When Hf3Zr2B4N (R3m) is calculated with PBEsol, the volume is 13.4 Å³ per atom.
We ran PBE+D3(BJ) on tetragonal HgGeF6 (P4/mmm) and found that its volume is 19.2 Å³ per atom.
When rhombohedral CdCuO2 (R3m) (uniaxially strained by +1% along [0001]) is calculated with PBE, the volume is 14.2 Å³ per atom.
We ran PET-OMAD-S (machine-learned potential) on W4Mo (R-3m) (+2% biaxial strain in the (0001) plane) and found that its volume is 16.0 Å³ per atom.
When monoclinic YSc3AlN5 (Cm) is calculated with PBEsol, the volume is 11.3 Å³ per atom.
When rhombohedral Cs2NaCoF6 (R-3m) is calculated with SevenNet-l3i5 (machine-learned potential), the volume is 17.3 Å³ per atom.
When monoclinic AgAsO2 (C2) (uniaxially strained by +0.5% along [001]) is calculated with PW91, the volume is 17.5 Å³ per atom.
We ran MACE-MPA-0 (machine-learned potential) on NbVO4 (Cmmm) (+1.5% biaxial strain in the (001) plane) (remark: not the ground state) and found that its volume is 11.9 Å³ per atom.
When Rb2WO4 (C2/m) is measured, the volume is 20.38 Å³/atom (diffraction). When Rb2WO4 (C2/m) is calculated with PBEsol, the volume is 20.1 Å³ per atom.
When tetragonal MgSnZn2O4 (P-42m) (uniaxially strained by -0.8% along [001]) is calculated with MACE-MPA-0+D3(BJ) (machine-learned potential), the volume is 13.6 Å³ per atom.
We ran PBE on orthorhombic HfTiB2 (Pmc21) (under biaxial strain of -3% in the (001) plane) and found that its volume is 11.3 Å³ per atom.
We ran r2SCAN on trigonal Lu2YSc3O9 (P3m1) and found that its volume is 12.1 Å³ per atom.
When monoclinic MnPTe3 (C2) is calculated with rev-vdW-DF2, the volume is 26.2 Å³ per atom.
When cubic CsRbNiF6 (F-43m) is calculated with PBE, the volume is 19.9 Å³ per atom.
When rhombohedral LaLuAl2O6 (R32) (under biaxial strain of +1.2% in the (0001) plane) is calculated with PET-MAD-S 1.6 (machine-learned potential), the volume is 10.6 Å³ per atom.
When trigonal Au2CuInSn (P3m1) is calculated with r2SCAN, the volume is 19.9 Å³ per atom.
When unstrained CaO (Fm-3m) is measured, the volume is 13.95 Å³/atom (298 K, diffraction). When rock-salt CaO (under biaxial strain of +2% in the (001) plane) is calculated with PBE, the volume is 14.6 Å³ per atom.
When unstrained MoO2 (P42/mnm) is measured, the volume is 11.02 Å³/atom (diffraction). We ran PBE on tetragonal MoO2 (uniaxially strained by -3% along [110]) and found that its volume is 11.4 Å³ per atom.
Experimentally, unstrained MoN (P63mc) has a volume of 10.01 Å³/atom (diffraction). When NiAs-type MoN (uniaxially strained by +3% along [1-100]) is calculated with MACE-MPA-0 (machine-learned potential), the volume is 10.1 Å³ per atom.
As measured, unstrained HgO (Imm2) has a volume of 16.13 Å³/atom (diffraction). We ran MACE-MPA-0+D3(BJ) (machine-learned potential) on trigonal HgO (P3221) (under biaxial strain of +0.75% in the (0001) plane) and found that its volume is 17.0 Å³ per atom.
We ran MACE-MPA-0 (machine-learned potential) on tetragonal SnSi2Ge3 (I-4m2) and found that its volume is 23.9 Å³ per atom.
In the lab, CsGeI3 (R3m) shows a volume of 42.79 Å³/atom (293 K, diffraction). When CsGeI3 (R3m) is calculated with r2SCAN, the volume is 44.1 Å³ per atom.
We ran PBE+D3(BJ) on WReS4 (P-3m1) and found that its volume is 17.2 Å³ per atom.
When WAl3 (I4/mmm) is calculated with PBE, the volume is 15.2 Å³ per atom.